| Crystal | Space group | Method | Result | measured |
|---|---|---|---|---|
| SrAl2Te4 | P4/nbm | r2SCAN+rVV10 | Bader volume averaged over Sr sites 21.4 Å^3; Bader volume averaged over Al sites 8.0 Å^3; Bader volume averaged over Te sites 47.5 Å^3 | - |
| Mg2Pt3Ga | R-3m | r²SCAN | Im ε_inter at ħω = 0.5 eV 31; Im ε_inter at ħω = 0.75 eV 18; Im ε_inter at ħω = 1 eV 36; Im ε_inter at ħω = 1.25 eV 47; Im ε_inter at ħω = 1.5 eV 32; Im ε_inter at ħω = 2 eV 21 | - |
| Rb2LaCeO4 | P2/m | r2SCAN+U shifted to the HSE06 gap | refractive index along c* at a wavelength of 589 nm 1.84; refractive index for 589 nm light polarised parallel to the b-axis 1.91; refractive index at 589 nm for light polarized along a 1.91 | - |
| Al2SnSe4 | I4/m | r2SCAN+rVV10 | first-neighbor distance r(Al–Se) 2.40 Å; first-neighbor distance r(Sn–Se) 3.01 Å | - |
| Sc3HfRh4 | R-3m | r²SCAN | ħω_p 5.05 eV; root mean square (RMS) electron velocity on the Fermi surface 5.06 ×10⁵ m/s; figure of merit ρ0λ 10.8 ×10⁻¹⁶ Ω m²; smallest intraband plasma frequency 4.98 eV; maximum Drude plasma frequency 5.08 eV; ρ × λ (best axis) 10.6 ×10⁻¹⁶ Ω m² | - |
| Nb4AuC2O | P-6m2 | r²SCAN | ΔHf -0.89 eV per atom | - |
| CsSn2Br5 | I4/mcm | HSE06 | computed bandgap energy 3.09 eV | optical gap = 3.3 eV (powder, diffuse reflectance) |
| KIrIO6 | P312 | r²SCAN | spontaneous magnetization 0.083 T | - |
| Sm3AlC | Pm-3m | r²SCAN | Vzz at the Al nucleus 0.00 ×10²¹ V/m²; Vzz at the C nucleus 0.00 ×10²¹ V/m² | - |
| C18H22N4O6 | P-1 | r2SCAN+rVV10 | bulk elastic modulus 15 GPa | - |
| Cr3(PO4)2 | P-1 | r2SCAN+U | Vzz at the P nucleus -2.89 ×10²¹ V/m²; asymmetry parameter η of the P EFG tensor 0.44 | - |
| La2Au4Zn3Sn | P-4m2 | r²SCAN | DOS at the Fermi level 0.52 per eV per atom | - |